Simulation summary

Formula, Space group, System, Theory, Remark, Result, measured
monoclinic HfTi5Sn2O, "Cm, no. 8", -, SOGGA, -, DOS near EF (about ±0.2 eV) 0.941 states/eV per atom, -
rhombohedral Fe2Co2Sn, "R-3m, no. 166", -, DFT (LDA), -, wavenumber of the lowest-lying optical phonon at the Brillouin zone centre (negative if imaginary) 174.9 cm-1, -
rhombohedral TlInMnSnI6, "R3, no. 146", -, TASK, -, magnetization M 0.50 μB/atom, -
monoclinic Zn2CdBe4STe6, "Cm, no. 8", -, DFT-r2SCAN, -, E_form -0.54 eV atom⁻¹, -
triclinic C4H12F4O2S2Pb2, "P-1, no. 2", under 4.5 GPa, r²SCAN+rVV10, -, harmonic average of the effective mass of holes over crystal directions 3.138 m_0, -
monoclinic Ti2Co2SiGe, "Pm, no. 6", "Pm site ordering, fraction of unlike pairs = 58%", BEEF-vdW, -, DOS near EF (about ±0.4 eV) 0.776 states/eV per atom, -
monoclinic Cu4Ge2TeSSe4, "Cm, no. 8", -2% (010) biaxial strain, HSE12, -, computed energy gap 1.29 eV, -
monoclinic AgCdAlTe3, "Cm, no. 8", -0.8% (001) biaxial strain, DFT (LDA), -, computed lowest direct bandgap 0.390 eV, -
tetragonal Pd12AuGe3, "P4/mmm, no. 123", lattice fixed to that of Pd12AuSn3, DFT-r2SCAN, -, DOS near EF (about ±0.4 eV) 0.797 states/eV per atom, -
trigonal Hf3TiC2S2, "P3m1, no. 156", -, TASK, -, DOS near EF (about ±0.4 eV) 0.221 states/eV per atom, -
tetragonal USn3, "P4/mmm, no. 123", -, DFT-PBEsol, -, unit-cell parameter a 4.559 Å; lattice constant c 4.541 Å; mass density 10.45 g/cm³; ⟨dNN⟩ 3.218 Å; shortest Sn–X distance (X in the first shell) 3.218 Å; distance from Sn to its farthest first-shell neighbor 3.224 Å, USn3 (Pm-3m): density 10 g/cm³ (X-ray diffraction)
tetragonal BaCaMnCoO5, "I4/mmm, no. 139", +2% [001] uniaxial strain, DFT-HSE06, -, magnetization M 0.78 μB/atom, -
trigonal LuAgMo2O8, "P-3m1, no. 164", -, DD-r²SCANH, -, computed lowest direct bandgap 6.547 eV, "LuAgMo2O8 (scheelite-type, I41/a): band gap 3.08 eV"
monoclinic C3H3FN2O3, "P21/m, no. 11", -, HSE06+D3(BJ), doubtful, harmonic average of the effective mass of holes over crystal directions 5.303 m_0, -
hexagonal Hf6GaSi, "P-6m2, no. 187", -, DFT-PBEsol, -, DOS near EF (about ±0.2 eV) 0.561 states/eV per atom, -
CeYAg4In2, P4/mmm, -, DFT-PBEsol, -, spin polarization near the Fermi level 66.37 %, -
BaGa2HfO6, R-3, -, DFT-PBEsol, -, C13 48.07 GPa; C33 163.0 GPa; C44 25.97 GPa; VRH Poisson's ratio 0.311; longitudinal acoustic velocity (polycrystalline average) 5.256 km s⁻¹; S-wave velocity of the polycrystalline material 2.754 km s⁻¹, -
orthorhombic NbW5Mo, "Fmm2, no. 42", -, PET-OMat-S (machine-learned potential), -, mean atomic volume 16.4 Å³ per atom, -
tetragonal VFeNi2, "P4/mmm, no. 123", -0.5% (001) biaxial strain, DFT-PBEsol, doubtful, unit-cell parameter a 3.435 Å; lattice constant c 3.667 Å; mass density 8.600 g/cm³; ⟨dNN⟩ 2.429 Å; shortest V–X distance (X in the first shell) 2.429 Å; distance from V to its farthest first-shell neighbor 2.513 Å, -
tetragonal ReCr8, "I4/mmm, no. 139", -, PET-OMat-S (machine-learned potential), -, Voigt–Reuss–Hill shear modulus 122.8 GPa; Hill Young's modulus EH 310.9 GPa; C11 421.1 GPa; C12 120.8 GPa; C13 119.6 GPa; C33 424.5 GPa, -
hexagonal YPd2Al, "P63/mmc, no. 194", -, WC, -, DOS near EF (about ±0.2 eV) 0.569 states/eV per atom, -
wurtzite ZnSe, "P63mc, no. 186", -2.25% [1-100] uniaxial strain, PET-MAD-S 1.6+D3(BJ) (machine-learned potential), -, mean atomic volume 22.2 Å³ per atom, unstrained ZnSe (P63mc): volume 22.39 Å³/atom (diffraction)
triclinic HfTa2AlC4, "P1, no. 1", "P1 site ordering, fraction of unlike pairs = 58%", rMS-RPBEl, -, DOS near EF (about ±0.4 eV) 0.179 states/eV per atom, -
L12 TiPd3, Pm-3m, -3% biaxial strain in the (111) plane, AM05, -, DOS near EF (about ±0.2 eV) 0.546 states/eV per atom; average Fermi velocity 2.168 10⁵ m/s, -